Computed values

## Mg4SSe2Te (space group #160)
PET-MAD-S 1.6 (machine-learned potential) results
E_f: -1.4 eV atom⁻¹

## calcium thiogallate (space group #87)
mBEEF results
calculated lowest direct band-gap energy E_dir: 3.821 eV
measured: CaGa2S4 (orthorhombic, Fddd): band gap 4.2 eV

## Ce4Pt3Au (space group Pmm2)
DFT (LDA) results
density of states within about 0.2 eV of the Fermi energy: 3.472 states/eV per atom
spin polarization near E_F: 50.30 %
maximum site-projected spin moment: 0.447 μ_B

## TiRhCoGe (space group R3m), -0.8% biaxial strain in the (0001) plane
DFT (PBEsol) results
maximum site-projected spin moment: 1.144 μ_B
strain energy per atom: 1.949 meV atom⁻¹
mean in-plane normal stress in the tension-positive convention: -2.900 GPa

## ordered AlP0.5As0.5 (space group #31), under uniaxial strain of -1.2% in the [010] direction
MACE-MPA-0 (machine-learned potential) results
V/N: 22 Å^3/atom

## SnCoF6 (space group #148)
AM05 results
net magnetization: 0.4 μB per atom

## Ni2NpSi2 (space group #139), (110) biaxial strain, ε_∥ = +2.25%, ε_⊥ = 0
DFT (PBEsol) results
remark: doubtful: the result may have an error that comes from the set-up or the analysis
maximum site-projected spin moment: 3.318 μ_B

## CoRhAl (space group P3m1)
DFT (r2SCAN) results
remark: doubtful
lowest optical phonon frequency at Γ (imaginary shown as negative): 74.16 cm-1

## SnPbFe2Mn4 (space group #115)
DFT (PBEsol) results
remark: not the ground state; doubtful: the cells may be in different spin or electronic states, so their differences needn't come from the stated change
density of states within about 0.2 eV of the Fermi energy: 1.231 states/eV per atom
spin polarization near E_F: 16.30 %
maximum site-projected spin moment: 2.685 μ_B

## Nb2MgS4 (space group #58)
hybrid DFT (HSE06) results
cell parameter a: 5.751 Å
cell length b: 12.89 Å
c lattice constant: 3.354 Å
D_calc: 4.521 g/cm3
mean nearest-neighbour (NN) spacing: 2.470 Å

## In2Ru8TiSc5 (space group #10)
N12 results
V/N: 16 Å^3/atom

## PAs3Te6 (space group #11)
DFT (r2SCAN) results
E_f: 0.1 eV atom⁻¹

## Ga2Pb (space group #139)
PET-OMat-S (machine-learned potential) results
lowest optical phonon frequency at Γ (imaginary shown as negative): 50.59 cm-1

## NiAs-type scandium monotelluride (space group #194), under uniaxial strain of -0.8% in the [11-20] direction
MACE-MPA-0 (machine-learned potential) results
V/N: 26 Å^3/atom

## Tl4MnSnF12 (space group R-3m)
MACE-MPA-0 (machine-learned potential) results
remark: without LO-TO splitting
maximum zone-center phonon frequency (no LO-TO splitting): 558 cm-1

## Zn4S2SeTe (space group #156)
DFT (r2SCAN) results
harmonic mean of the directional hole effective masses: 0.328 m_0

## Cu3S2Se (space group #160)
hybrid DFT (HSE06) results
V/N: 18 Å^3/atom

## NaMnVF6 (space group P312)
DFT (PBEsol) results
net magnetization: 0.8 μB per atom

## D1a Ni4Mo, under uniaxial strain of -0.75% in the [110] direction
DFT (PBEsol) results
V/N: 11 Å^3/atom
measured: unstrained Ni4Mo (I4/m): volume 11.66 Å³/atom (diffraction)

## FeCuO3 (space group R-3)
rVV10+U results
remark: doubtful
net magnetization: 0.0 μB per atom

## Sn2SiGe5C2 (space group #8), (001) biaxial strain, ε_∥ = +2%, ε_⊥ = 0
DFT (r2SCAN) results
density of states within about 0.2 eV of the Fermi energy: 0.068 states/eV per atom
strain energy per atom: 9.096 meV atom⁻¹
mean in-plane normal stress in the tension-positive convention: 3.691 GPa

## Ta3ZrSi2 (space group #42)
MACE-MPA-0 (machine-learned potential) results
remark: without LO-TO splitting
maximum zone-center phonon frequency (no LO-TO splitting): 338 cm-1

## NbCo2B4 (space group Immm)
DFT (r2SCAN) results
D_calc: 7.191 g/cm3
mean nearest-neighbour (NN) spacing: 1.930 Å
cell parameter a: 3.033 Å
cell length b: 3.121 Å
c lattice constant: 12.40 Å
Nb-site bond length averaged over the 12 nearest neighbours: 2.398 Å

## Ti2Si2O7 (space group #12), under uniaxial strain of +1.5% in the [010] direction
DFT (PBEsol) results
density of states within about 0.4 eV of the Fermi energy: 0.478 states/eV per atom
spin polarization near E_F: 81.05 %
maximum site-projected spin moment: 0.685 μ_B
strain energy per atom: 0.727 meV atom⁻¹
uniaxial normal stress (compression negative): 0.699 GPa